| compound | symmetry | system | experiment | functional | remark | result |
|---|---|---|---|---|---|---|
| Mg2Cd3Se2Te3 | Imm2 | at 4 GPa | - | HSE | - | computed direct band gap 2.147 eV |
| Ga6PAs4Sb | Pmm2 | - | - | GFN1-xTB (tight binding) | without LO-TO splitting | highest-frequency Γ mode without LO–TO splitting 307 cm^-1 |
| V2LuLaO8 | I-4m2 | -0.5% (001) biaxial strain | - | r²SCAN | - | low-frequency dielectric constant 12.6 |
| Ni2ZrSc | Amm2 | - | - | GGA-PBEsol | without LO-TO splitting | highest-frequency Γ mode without LO–TO splitting 234 cm^-1 |
| 3R-TaS2 | - | -1% [0001] uniaxial strain | - | HSE06+D3(BJ) | - | D(E) averaged from about 0.2 eV below to about 0.2 eV above EF 0.585 states/eV per atom; mean magnitude of the group velocity on the Fermi surface 3.501 10⁵ m/s; strain energy Es 0.501 meV per atom; uniaxial stress (+ tensile, − compressive) -0.873 GPa |
| ordered FeSn0.5Ge0.5 | Immm | - | - | DFT-LDA | - | D(E) averaged from about 0.4 eV below to about 0.4 eV above EF 0.773 states/eV per atom |
| Sc3Ni6ZnIn2 | Immm | - | - | GGA-PBEsol | - | bulk modulus 136 GPa |
| InSc2N3 | P-3m1 | -0.5% [0001] uniaxial strain | - | GW (G0W0@r²SCAN) | - | computed Eg 2.11 eV |
| Au2Cs3Br | Immm | - | - | GGA-PBEsol | - | low-frequency dielectric constant 6.5 |
| ordered Zn0.75Hg0.25S0.75Se0.25 | Pm | - | - | PBEsol+D3 | - | computed Eg 0.52 eV |
| RhZrHf2 | P4/mmm | - | - | PET-OMAD-S (machine-learned potential) | - | mean atomic volume 19.2 Å³/atom |
| Al4Co2Rh | R-3m | - | - | SevenNet-l3i5 (machine-learned potential) | - | mean atomic volume 13.8 Å³/atom |
| Al3B2P3As2 | R3m | - | - | HSEsol | without LO-TO splitting | highest-frequency Γ mode without LO–TO splitting 765 cm^-1 |
| BiIn | P4/nmm | applied [100]–[001] shear of +2.25% | - | HSE | - | softest optical mode frequency at q = 0 (negative if unstable) 41.56 cm^-1 |
| AlGa3In2P6 | P-4m2 | - | - | GGA-PBEsol | - | softest optical mode frequency at q = 0 (negative if unstable) 54.08 cm^-1 |
| MgZnO2 | Cmmm | at 1.5 GPa | - | GGA-PBEsol | - | average lattice thermal conductivity at 300 K 25.84 W/m·K; average κL at 300 K (isotopically pure) 27.44 W/m·K |
| ordered Sn0.6Ge0.4 | R3m | - | - | optPBE-vdW | - | formation energy per atom 0.04 eV atom⁻¹ |
| Ta2Se5 | C2/c | - | - | r²SCAN | - | mean atomic volume 24.8 Å³/atom |
| rock-salt GaN | - | +4.5% (110) biaxial strain | unstrained GaN (F-43m): highest zone-centre phonon = 552 cm⁻¹ | AM05 | without LO-TO splitting | highest-frequency Γ mode without LO–TO splitting 203 cm^-1 |
| ScYRb2S4 | P-3m1 | - | - | WC | - | CBM effective mass 0.75 m0 |
| MgLa2InN | P4/mmm | - | - | GGA-PBEsol | - | formation energy per atom -0.78 eV atom⁻¹ |
| ordered PtS0.6SeTe0.4 | P3m1 | P = 4 GPa | - | BEEF-vdW | - | D(E) averaged from about 0.4 eV below to about 0.4 eV above EF 0.309 states/eV per atom |
| Ni2MnSc | P4/mmm | - | - | optB86b-vdW | - | net spin moment 0.99 μ_B/atom |
| Ga2In2N3As | Pmm2 | +3.6% (010) biaxial strain | - | r²SCAN | - | softest optical mode frequency at q = 0 (negative if unstable) 65.00 cm^-1 |
| Sn3InMo2 | Fmm2 | - | - | HSE | without LO-TO splitting | highest-frequency Γ mode without LO–TO splitting 231 cm^-1 |
| AuCsF6 | R-3m | +0.5% (0001) biaxial strain | - | SCAN+rVV10 | - | strain energy Es -0.151 meV per atom; mean in-plane stress (negative in compression) 0.281 GPa |
| Sc2RuPd | P4/mmm | - | - | r²SCAN | - | D(E) averaged from about 0.2 eV below to about 0.2 eV above EF 0.275 states/eV per atom; polycrystalline shear modulus in the Voigt-Reuss-Hill approximation 62.84 GPa; E_Hill 163.5 GPa; elastic stiffness coefficient c11 248.1 GPa; elastic stiffness coefficient c12 85.47 GPa; elastic stiffness coefficient c13 83.09 GPa |
| TiNb3CN2 | Immm | - | - | GGA-PBEsol | - | electrical resistivity at 300 K 37.7 micro-ohm cm |
| ZrMo | P4/nmm | - | - | r²SCAN | - | a-axis lattice constant 3.217 Å; lattice parameter c 7.337 Å; mass density 8.187 g/cm^3; mean distance to the closest neighbouring atom 2.808 Å |
| Tl2Sn2S3 | C2/m | - | - | HSE | - | computed Eg 0.58 eV |
| Li2CaS2 | P-3m1 | - | - | r²SCAN+D3(BJ) | - | mass density 2.173 g/cm^3; mean distance to the closest neighbouring atom 2.511 Å; a-axis lattice constant 3.985 Å; lattice parameter c 6.560 Å; d_avg (Li site to first-shell neighbours) 2.430 Å |
| ScTi3 | Cmcm | - | - | GGA-PBEsol | - | softest optical mode frequency at q = 0 (negative if unstable) 106.2 cm^-1; electron-phonon coupling constant λ 0.363; electron mean free path (EMFP) at 300 K 3.903 nm |